Calculated properties

Task: estimate the LDA+SOC result for RuPdSi (F-43m).
Answer: density of states within about 0.2 eV of the Fermi energy 0.680 states/eV per atom

Q: What does vdW-DF3-opt2 give for delta-WN (biaxially strained by +2% in the (10-10) plane)?
A: The density of states within about 0.2 eV of the Fermi energy is 0.545 states/eV per atom, the average Fermi velocity is 6.792 10⁵ m/s, the energy relative to the unstrained structure is 18.67 meV per atom and the mean in-plane stress σ∥ (positive = tensile) is 14.73 GPa.

Task: estimate the DFT-PBEsol result for TaV2Mo3 (Cmmm).
Answer: density of states within about 0.2 eV of the Fermi energy 0.668 states/eV per atom, VRH shear modulus G 79.64 GPa, modulus of elasticity (Hill average) 215.3 GPa, isotropically averaged Drude plasma energy 7.583 eV, product of resistivity and electron mean free path, averaged over directions 6.615 10⁻¹⁶ Ω m² and VRH Poisson's ratio 0.352

Task: estimate the DFT (r2SCAN) result for ZrRhPdAu (Pmmm).
Answer: density of states within about 0.2 eV of the Fermi energy 0.188 states/eV per atom and average Fermi velocity 3.849 10⁵ m/s

Task: estimate the DFT (r2SCAN) result for IrGaAl2 (Cmcm).
Answer: density of states within about 0.2 eV of the Fermi energy 0.238 states/eV per atom

Q: What does optB88-vdW give for Ag2ZnGeSeTe3 (Cm) (on the lattice of Ag2CdGeSeTe3)?
A: The density of states within about 0.2 eV of the Fermi energy is 0.245 states/eV per atom.

Q: What does hybrid DFT (HSE06) give for CdY2ScN (P4/mmm)?
A: The density of states within about 0.2 eV of the Fermi energy is 0.388 states/eV per atom.

As measured, unstrained Mn2AlB2 (Cmmm) has an ordered moment of 0.71 μB (for Mn, 1.6 K, neutron powder diffraction).
Q: What does DFT-PBEsol give for Mn2AlB2 MAB phase (Cmmm) (under uniaxial strain of -2% in the [100] direction)?
A: The density of states within about 0.2 eV of the Fermi energy is 0.524 states/eV per atom, the spin polarization ratio near the Fermi energy is 27.02 %, the highest spin magnetic moment among all atomic sites is 0.404 μ_B, the energy relative to the unstrained structure is 4.122 meV per atom and the σ_uniaxial (tensile > 0) is -7.406 GPa.

Task: estimate the DFT (LDA) result for WSi (P2_13).
Answer: density of states within about 0.2 eV of the Fermi energy 0.568 states/eV per atom

Task: estimate the DFT-PBEsol result for MoZr2TiN4 (Pmm2).
Answer: density of states within about 0.2 eV of the Fermi energy 0.437 states/eV per atom

Q: What does hybrid DFT (HSE06) give for TiIrRhAl6 (P4mm)?
A: The density of states within about 0.2 eV of the Fermi energy is 0.407 states/eV per atom.

Task: estimate the hybrid DFT (HSE06) result for MoCu6Al (P4/mmm).
Answer: density of states within about 0.2 eV of the Fermi energy 0.227 states/eV per atom

Task: estimate the DFT-PBEsol result for KBaRu2O6 (Pmmm).
Answer: density of states within about 0.2 eV of the Fermi energy 0.728 states/eV per atom, spin polarization ratio near the Fermi energy 25.38 %, VRH shear modulus G 81.38 GPa, modulus of elasticity (Hill average) 212.1 GPa, highest spin magnetic moment among all atomic sites 0.613 μ_B and VRH Poisson's ratio 0.303

Task: estimate the OFR2 result for RuRhGaGe (F-43m).
Answer: density of states within about 0.2 eV of the Fermi energy 0.259 states/eV per atom and average Fermi velocity 3.799 10⁵ m/s

Q: What does r2SCAN+SOC give for TiNiAg (I4mm)?
A: The density of states within about 0.2 eV of the Fermi energy is 0.388 states/eV per atom.

Task: estimate the DFT (LDA) result for SrNiSiN (P4/nmm) (on the lattice of SrNiGeN) (remark: doubtful).
Answer: density of states within about 0.2 eV of the Fermi energy 0.331 states/eV per atom

Q: What does r2SCAN+rVV10 give for CoNi2Ga3 (P4/mmm) (pressure: 2 GPa)?
A: The density of states within about 0.2 eV of the Fermi energy is 0.469 states/eV per atom.

Q: What does OFR2 give for Ta2WCB2 (Amm2)?
A: The density of states within about 0.2 eV of the Fermi energy is 0.536 states/eV per atom.

Q: What does DFT (LDA) give for PbSi3 (P3m1)?
A: The density of states within about 0.2 eV of the Fermi energy is 0.181 states/eV per atom and the average Fermi velocity is 3.927 10⁵ m/s.

Q: What does WC give for Heusler TiFe2Sn (Fm-3m) (applied [001]–[110] shear of +5.4%)?
A: The density of states within about 0.2 eV of the Fermi energy is 0.260 states/eV per atom and the average Fermi velocity is 1.533 10⁵ m/s.

Q: What does DFT (r2SCAN) give for Nb3W (Pm-3n)?
A: The density of states within about 0.2 eV of the Fermi energy is 1.189 states/eV per atom.

Task: estimate the hybrid DFT (HSE06) result for LaTi2PdAu (I4mm) (on the lattice of LaTi2PdRh).
Answer: density of states within about 0.2 eV of the Fermi energy 0.635 states/eV per atom

Task: estimate the hybrid DFT (HSE06) result for MgTaCu2 (P4/mmm).
Answer: density of states within about 0.2 eV of the Fermi energy 0.474 states/eV per atom and average Fermi velocity 6.964 10⁵ m/s

Q: What does WC give for Ta2Nb2AsN3 (Pmm2)?
A: The density of states within about 0.2 eV of the Fermi energy is 0.108 states/eV per atom.

Q: What does DFT (r2SCAN) give for Pd2InAl (P4/mmm)?
A: The density of states within about 0.2 eV of the Fermi energy is 0.314 states/eV per atom, the isotropically averaged Drude plasma energy is 7.502 eV, the ħω_p,ab is 7.806 eV, the c-axis Drude plasma frequency is 6.854 eV, the product of resistivity and electron mean free path, averaged over directions is 9.468 10⁻¹⁶ Ω m² and the basal-plane ρλ is 8.646 10⁻¹⁶ Ω m².

Task: estimate the DFT-PBEsol result for Ba2NiHg (R3m) (using the Ba2NiZn cell parameters).
Answer: density of states within about 0.2 eV of the Fermi energy 0.837 states/eV per atom and average Fermi velocity 2.973 10⁵ m/s

Task: estimate the DFT-PBEsol result for Ta3TiCN3 (Pm).
Answer: density of states within about 0.2 eV of the Fermi energy 0.559 states/eV per atom, VRH shear modulus G 203.8 GPa, modulus of elasticity (Hill average) 504.3 GPa, VRH Poisson's ratio 0.237, polycrystalline P-wave velocity 6.825 km/s and vt (polycrystal) 4.007 km/s

Task: estimate the WC result for In2AlP2As (P-3m1).
Answer: density of states within about 0.2 eV of the Fermi energy 0.437 states/eV per atom

Task: estimate the WC result for Mo2CuC (P6_3/mmc) (using the Nb2CuC cell parameters).
Answer: density of states within about 0.2 eV of the Fermi energy 0.586 states/eV per atom

Task: estimate the DFT-PBEsol result for Ag8CuNi (Cmmm) (biaxially strained by +3% in the (001) plane) (remark: doubtful).
Answer: density of states within about 0.2 eV of the Fermi energy 0.298 states/eV per atom and energy relative to the unstrained structure 8.526 meV per atom

Q: What does DFT (LDA) give for TaRu2Al (I-4m2)?
A: The density of states within about 0.2 eV of the Fermi energy is 0.524 states/eV per atom and the average Fermi velocity is 4.239 10⁵ m/s.

Task: estimate the DFT (r2SCAN) result for Ti3Au (P4/mmm) (biaxially strained by +2% in the (001) plane, cell otherwise fixed).
Answer: density of states within about 0.2 eV of the Fermi energy 1.009 states/eV per atom, average Fermi velocity 2.082 10⁵ m/s, energy relative to the unstrained structure 11.58 meV per atom and mean in-plane stress σ∥ (positive = tensile) 5.190 GPa